DFT results

1. orthorhombic copper(II) tantalate (Pmmm, #47), temperature: 300: Boltzmann equation in r²SCAN+U average frequency-normalised phonon broadening at room temperature at the r2SCAN+U level 2.0 %, relative contribution of phonon coherences to the lattice thermal conductivity at room temperature (BTE, r2SCAN+U) 6.80 %
2. Ta2B2C (R-3m): DFT (r2SCAN) magnetic moment 0.00 μ_B/atom
3. BiAsSe2 (11-23) surface (R-3m, #166): DFT-PBEsol γ_surf 0.15 J/m2
4. TaCdSrN3 (Cc, #9): hybrid DFT (HSE06) computed bandgap 2.97 eV
5. Mg5SeS4 (I4/mmm, #139): DFT (r2SCAN) modulus of elasticity in shear 55 GPa, Young's modulus 132 GPa
6. LiPdCrO4 (P4122): r²SCAN+U computed direct gap E_g^dir 1.45 eV
7. SnPbS2 (P2_1/m, #11), temperature: 600, bands: hse06, carriers: electrons, doping: 19: perturbation theory (r²SCAN) electronic relative permittivity ε_el provided to AMSET 11.8
8. Gd2Si3O9 (P6_3/mcm, #193): HSE06, on the structure from r²SCAN, of the electrons alone, at long wavelengths birefringence Δn 0.017, index of refraction (n) 1.678
9. WScC2 (P6_3/mmc, #194): DFT (r2SCAN) modulus of elasticity in shear 66 GPa, Young's modulus 183 GPa
10. Al3Ru2ReGe2 (P4mm, #99): DFT (r2SCAN) bulk modulus B 202 GPa
11. Nb3As2Te2 (P-3m1, #164): DFT-PBEsol electron-phonon-coupling-weighted log-average phonon energy 13.8 meV, London penetration depth λ_L in the clean limit 97 nm, clean-limit coherence length 83 nm, superconducting gap anisotropy on the Fermi surface 56 %, λ⟨ω²⟩ 210 meV²
12. NiNa5O4 (Pbca, #61): DFT (r2SCAN) atomic volume 14.0 Å³ per atom; vs lab value: volume = 13.64 Å³/atom (diffraction)
13. BiNa4Cs5 (P4/m, #83), wavelength: 555, thickness: 200: r²SCAN+rVV10, for the best-conducting or the mean polarisation (remark: above a zero of ε1 at 0.69 eV that is too damped to count) lowest plasmon energy ħω_p (highest-conductivity or averaged polarization) 3.64 eV
14. Be2GeSiN4 (Pmn21), temperature: 300, grain: 20, mass of: Si, mass: 72.6: Boltzmann equation in r²SCAN, with Si's mass set to 72.6 direction-averaged κ_L (20 nm grains, 300 K, r²SCAN phonon BTE, one element's mass changed) 13.50 W/(m·K)
15. Al2Ga4P4S3 (Cmc2_1, #36): r²SCANh computed direct gap E_g^dir 3.16 eV, density ρ 3.35 g/cm3
16. Cs2KScB2O6 (P2_1, #4), temperature: 300: hybrid DFT (HSE06) HSE06 lattice thermal conductivity κ_lat in the c direction at room temperature from the phonon Boltzmann equation 0.53 W/(m·K)